Calculated properties

Q: What does DFT-HSE06 give for La3YAu4Si4 [C2/m, #12]?
A: The computed bandgap energy is 0.0 eV.

Task: estimate the WC result for L12 NbCo3 ([001] axis strained uniaxially by -0.8%).
Answer: computed bandgap energy 0.0 eV

Task: estimate the DFT-r2SCAN result for PdCo2Sn4 [C2/m, #12] (+1.6% equibiaxial strain in (100), other strain components zero).
Answer: computed bandgap energy 0.0 eV

Q: What does DFT-PBEsol give for CsRbK2Sr4Bi4 [I4mm, #107] (biaxial ε∥ = -0.8%, (001) plane)?
A: The computed bandgap energy is 0.7 eV.

Task: estimate the DFT-PBEsol result for gahnite (ZnAl2O4) ([110] axis strained uniaxially by -0.5%).
Answer: computed bandgap energy 4.0 eV

Q: What does PBEsol+DMFT give for ZrNb2CrC4 [R3m]?
A: The computed bandgap energy is 0.0 eV.

Task: estimate the r²SCAN+D4 result for Lu2CCl2 [R-3m, #166] (at 1 GPa).
Answer: computed bandgap energy 1.2 eV

Q: What does PBEsol0 give for Hf3S5Se [Cm] (+0.75% shear strain between [010] and [100])?
A: The computed bandgap energy is 2.2 eV.
Experimentally, unstrained Hf3S5Se (alloy, P-3m1) has a band gap of 1.73 eV (300 K, optical absorption edge).

Task: estimate the DFT-r2SCAN result for SbAl2NAs2 [Imm2].
Answer: computed bandgap energy 0.0 eV

Task: estimate the r²SCAN0 result for Cs2TlCl5 [I4mm, #107] ([110] axis strained uniaxially by +0.75%).
Answer: computed bandgap energy 4.5 eV

Q: What does DFT-HSE06 give for rh-In2O3 (+2.25% [0001]/[1-100] shear strain)?
A: The computed bandgap energy is 2.7 eV.
In the lab, unstrained In2O3 (corundum type, R-3c) shows a band gap of 3.0 eV (approximate).

Q: What does PBEsol+DMFT give for CoB [P-6m2, #187]?
A: The computed bandgap energy is 0.0 eV.
Experiment gives CoB (Pnma) a band gap of 0 eV (a metal, no gap).

Task: estimate the HSEsol result for BiTaO4 [P2/c, #13].
Answer: computed bandgap energy 3.8 eV
Experimentally, BiTaO4 (P-1) has a band gap of 2.77 eV (powder, UV-visible diffuse reflectance).

Q: What does LC-ωPBE give for Rb2AuI3Br2 [P-1, #2]?
A: The computed bandgap energy is 4.5 eV.

Q: What does DFT (LDA) give for YZr2Rh4Zn [R-3m] (on the lattice of ScZr2Rh4Zn)?
A: The computed bandgap energy is 0.0 eV.

Task: estimate the MS1 result for Na4MgSi2Se6 [C2, #5].
Answer: computed bandgap energy 3.5 eV
In the lab, Na4MgSi2Se6 (C2) shows a band gap of 2.85 eV (monoclinic).

Q: What does DFT-PBEsol give for CuTaF6 [P42/mcm] (on the lattice of NaTaF6)?
A: The computed bandgap energy is 1.4 eV.

Task: estimate the GLLB-SC result for cubic WO3 (at 20 GPa).
Answer: computed bandgap energy 2.3 eV
In experiments on WO3 (P21/c), the band gap is 2.7 eV (n-type).

Q: What does DFT (LDA) give for TaRhCoCu [F-43m, #216]?
A: The computed bandgap energy is 0.0 eV.

Q: What does LDA (VWN) give for GdBi2O4Cl [P4/mmm, #123] (biaxial ε∥ = -1%, (001) plane)?
A: The computed bandgap energy is 0.8 eV.
Experimentally, unstrained GdBi2O4Cl (P4/mmm) has a band gap of 2.34 eV (powder, diffuse reflectance).

Q: What does DFT-PBEsol give for D022 VAl3 [I4/mmm, #139] (biaxial ε∥ = +1%, (110) plane)?
A: The computed bandgap energy is 0.0 eV.

Task: estimate the EV93 result for C16H8N2 [P-1].
Answer: computed bandgap energy 1.6 eV

Q: What does DFT-HSE06 give for ordered AlP0.8Sb0.2 [R3m, #160] ([0001] axis strained uniaxially by -0.75%)?
A: The computed bandgap energy is 0.6 eV.

Task: estimate the MS0 result for CeFeGe2 [Cmcm, #63].
Answer: computed bandgap energy 0.0 eV